[PET-OMat-S (machine-learned potential)] tetragonal CoAgAl₂ [P4/mmm], (1 1 0)-oriented surface, 4.0 Å slab: surface formation energy = 1.40 J/m^2
[r²SCAN+rVV10] ilmenite-type manganese metastannate, neutral Sn antisite on the Mn site (Sn_Mn), 40-site supercell: calculated largest energy gap near the Fermi level = 1.196 eV, calculated HOMO-LUMO gap = 1.196 eV
[GGA-PBEsol] Ga3Al2P4As [Cm], (010) surface, 5.8 Å film: mean NN distance = 2.348 Å, slab thickness between the outermost nuclei = 4.481 Å, shortest interatomic distance = 2.314 Å
[GGA-PBE] NbWS₃Se, neutral vacancy on the Nb sublattice (V_Nb) in a sheet, 36-site supercell: geometric thickness (center to center of the outermost atoms) = 3.360 Å, mean radial displacement of the defect's first coordination shell (positive outward) = 0.072 Å, maximum host-atom displacement = 0.117 Å
[PET-MAD-S 1.6 (machine-learned potential)] trigonal SnSi₅ [P3m1]: atomic volume = 22.4 Å3/atom
[r²SCAN] orthorhombic TaNbN₂ [Imm2], (1 0 0)-oriented surface, 4.4 Å slab: work function Φ = 4.09 eV
[DFT-LDA] Au2CuSn3 [P-31m]: electronic DOS in a window of about ±0.4 eV centered on the Fermi energy = 0.379 states/eV per atom
[GGA-PBE] wurtzite silver monobromide, (112̄0)-oriented surface, 8.7 Å slab: conduction band minimum below the vacuum level = 4.33 eV; vs experiment: AgBr (Fm-3m): electron affinity = 3.5 eV (p-type)
[WC] orthorhombic In₃GaTe₃Se [Immm]: electronic DOS in a window of about ±0.4 eV centered on the Fermi energy = 0.400 states/eV per atom
[PBE+D3(BJ)] trigonal TiPtSe₂Te₂ [P3m1], substitutional Bi impurity at the Te site (Bi_Te) (site 2 of 4), with 8.33% bismuth (remark: doubtful): unit-cell edge length c = 22.18 Å
[rVV10] orthorhombic SnS (stannous sulfide) [Pnma], (0 1 0)-oriented surface, 8.1 Å slab: conduction band minimum below the vacuum level = 4.16 eV; vs experiment: SnS (Pnma): electron affinity = 3.65 eV (single crystal, 300 K, XPS and IPES)
[DFT-LDA] HfZrO4 [P-4m2], neutral O vacancy (site 2 of 2), under -0.75% of biaxial strain in the (001) plane, 24-atom cell, from the pure elements: ΔEf = 6.62 eV
[HSE] Ga₅As₂Sb₃, film with its surfaces parallel to the (100) planes, thickness ≈ 8 Å, indexed as {110} in the underlying cubic cell, P substituted for the outermost As: conduction band minimum below the vacuum level = 3.74 eV
[GGA-PBEsol] monoclinic KCrP₂S₇ [C2]: largest single-site spin moment (m_max) = 2.783 μB
[GGA-PBEsol] layered LiMoO₂ [R3̄m], (112̄0)-oriented surface, 8.3 Å slab: surface formation energy = 1.82 J/m^2
[DFT-LDA] rhombohedral NiPt [R3̄m]: atomic volume = 12.7 Å3/atom
[optB88-vdW] monoclinic NbMo₂S₆ [Cm] (remark: doubtful): electronic DOS in a window of about ±0.4 eV centered on the Fermi energy = 0.353 states/eV per atom
[GGA-PBEsol] tetragonal RuIrO₄ [P4̄2₁m], (1 0 0)-oriented surface, 8.9 Å slab: surface formation energy = 2.05 J/m^2
[PBE+D3(BJ)] brucite-type H₂CdO₂: calculated band gap = 1.66 eV; vs experiment: H2CdO2 (P-3m1): band gap = 4.45 eV (nanostructure, 40 nm, optical absorption)
[r²SCAN] NaCl-type scandium monoarsenide, neutral vacancy on the Sc sublattice (V_Sc), 32-atom simulation cell, Sc-rich chemical potentials: ΔEf = 5.81 eV
[r²SCAN+rVV10] GaAlNAs [P3m1], C substituting for N, 25% C (remark: doubtful): electronic DOS in a window of about ±0.4 eV centered on the Fermi energy = 0.124 states/eV per atom
[GGA-PBE] monoclinic Ge₃Si₅ [Pm], substitutional As impurity at the Ge site (As_Ge) (site 3 of 3), with 8.33% arsenic: a-axis lattice constant = 6.826 Å, lattice parameter b = 3.945 Å, unit-cell edge length c = 6.817 Å, average distance from the dopant site to its 4 nearest neighbors = 2.473 Å, change in average atomic volume = -0.162 %
[GGA-PBEsol] Heusler FeCo₂In [Fm3̄m], substitutional Ni impurity at the Co site (Ni_Co), site fraction 1/16: net μ_spin per cell = 41.11 μB, largest single-site spin moment (m_max) = 2.822 μB
[PET-MAD-S 1.6 (machine-learned potential)] Al6P4SbAs [Cm]: heat of formation = -0.60 eV/atom